Compound & Space group & Case & Theory & Remark & Result & expt. \\
\hline
AuCa$_2$O$_2$Cl & R$\bar{3}$m, rhombohedral & +2% biaxial strain in the (0001) plane & r2SCAN meta-GGA & - & strain energy 5.948 meV atom⁻¹; average in-plane normal stress (+ tensile, − compressive) 2.467 GPa & - \\
PdCo$_2$VN & P4/mmm, tetragonal & - & PET-OMat-S (machine-learned potential) & - & polycrystalline shear modulus in the Voigt-Reuss-Hill approximation 90.95 GPa; Young's modulus E in the Hill approximation 234.9 GPa; elastic stiffness c11 303.8 GPa; elastic stiffness c12 128.4 GPa; elastic stiffness c13 104.7 GPa; elastic stiffness c33 412.7 GPa & - \\
α-Ta & - & - & LAK & - & mean atomic volume 19 A^3/atom & volume = 18.06 Å³/atom (diffraction) \\
GaAuCl$_4$ & I$\bar{4}$, tetragonal & - & WC & - & theoretical lowest direct band-gap energy E$_{dir}$ 2.381 eV & - \\
Sn$_2$Hf$_2$C$_3$O & R$\bar{3}$m, rhombohedral & at 15 GPa & HSE06 hybrid DFT & - & bulk modulus B 252 GPa & - \\
Al$_3$Ga$_4$Sb$_3$As$_4$ & Imm2, orthorhombic & - & r2SCAN meta-GGA & - & theoretical density 4.783 g/cm³; average nearest-neighbor distance 2.527 angstrom; lattice parameter a 4.164 angstrom; lattice parameter b 4.166 angstrom; lattice parameter c 41.02 angstrom; mean Sb-site bond distance (CN = 4) 2.620 angstrom & - \\
ordered InGaSn$_{0.5}$Ge$_{0.5}$Se$_3$ & Amm2, orthorhombic & - & r2SCAN meta-GGA & - & heat of formation -0.4 eV/atom & - \\
AgPt$_2$Mg$_4$ & R$\bar{3}$m, rhombohedral & - & HSE06 hybrid DFT & doubtful: it includes the strain energy of another functional's geometry & heat of formation -0.7 eV/atom & - \\
NiFr$_2$H$_4$ & I4/mmm, tetragonal & at 3 GPa & r²SCAN+rVV10 & doubtful & directional harmonic mean hole mass ⟨1/m$_h$*⟩⁻¹ 6.102 mₑ & - \\
alpha-cristobalite GeO2 & P41212 & -1.6% uniaxial strain along [110] & DFT (PBEsol) & doubtful & directional harmonic mean hole mass ⟨1/m$_h$*⟩⁻¹ 2.701 mₑ & - \\
Cd2Hg4S3Se3 & P3m1 & +3.6% biaxial strain in the (0001) plane, other dimensions held & PET-OMat-S (machine-learned potential) & - & strain energy 22.08 meV atom⁻¹; average in-plane normal stress (+ tensile, − compressive) 3.156 GPa & - \\
ZrNbSi2Sb2 & P4mm & on the lattice of ZrNbSi2As2 & DFT (PBEsol) & - & elastic stiffness c33 374.9 GPa; elastic stiffness c44 162.7 GPa; ν$_{VRH}$ 0.241; v$_L$ (polycrystal) 7.047 km/s; S-wave velocity of the polycrystalline material 4.116 km/s; Θ$_D$ (elastic) 531.6 K & - \\